Relaxed structures from a DFT study of cubic ZnS (F-43m) with Ga on 3.12% of the Zn sites (8.0×10²⁰ cm⁻³); periodic array of neutral dopants, at the undoped r2SCAN lattice

They can include metastable forms, forms that only their symmetry keeps from distorting, and reference structures, such as a clean host or a free molecule. Many lattices were held, and may come from another functional.

A doped cell (1 Ga, 32 S and 31 Zn atoms, net moment 0.9 μB), relaxed in r2SCAN on the undoped crystal's lattice:
64
Lattice="10.7802 0 0 0 10.7802 0 0 0 10.7802" pbc="T T T"
Ga 0.01 0.008 0.009
Zn 5.391 0.001 0.001
Zn 2.726 2.725 -0.001
Zn 8.063 2.72 0.003
Zn 0.002 5.391 0
Zn 5.392 5.392 -0.001
Zn 2.721 8.063 0.003
S 6.739 1.349 1.349
S 9.434 4.045 1.35
S 1.35 6.738 1.349
S 4.045 9.433 1.35
S 1.428 1.427 1.427
S 4.059 4.059 1.356
S 6.728 6.727 1.355
S 9.366 9.365 1.416
Zn 8.062 0.004 2.72
Zn 5.393 2.698 2.698
Zn 10.779 2.727 2.726
Zn 2.699 5.392 2.698
Zn 8.085 5.391 2.698
Zn 0.004 8.061 2.721
Zn 5.391 8.084 2.698
Zn 2.727 10.778 2.726
S 9.434 1.35 4.044
S 6.739 4.044 4.045
S 4.045 6.739 4.044
S 1.351 9.433 4.045
S 4.06 1.356 4.059
S 1.356 4.059 4.059
S 9.429 6.727 4.056
S 6.728 9.428 4.056
Zn 0.001 0.001 5.391
Zn 5.393 0 5.393
Zn 2.698 2.698 5.392
Zn 8.085 2.697 5.391
Zn 0.001 5.392 5.393
Zn 5.391 5.39 5.391
Zn 2.698 8.084 5.391
Zn 8.085 8.084 5.392
S 1.35 1.349 6.737
S 6.729 1.354 6.728
S 4.045 4.044 6.739
S 9.429 4.055 6.728
S 1.355 6.728 6.728
S 6.739 6.738 6.738
S 4.055 9.428 6.728
S 9.434 9.432 6.737
Zn 2.722 0.004 8.062
Zn 0.005 2.72 8.063
Zn 5.392 2.697 8.084
Zn 2.698 5.39 8.084
Zn 8.085 5.392 8.084
Zn 5.392 8.084 8.084
Zn 10.779 8.062 8.063
Zn 8.064 10.777 8.062
S 4.046 1.35 9.433
S 9.367 1.415 9.366
S 1.351 4.044 9.433
S 6.728 4.055 9.427
S 4.055 6.728 9.428
S 9.434 6.737 9.433
S 1.417 9.366 9.365
S 6.738 9.433 9.433
Zn 8.063 8.062 10.779
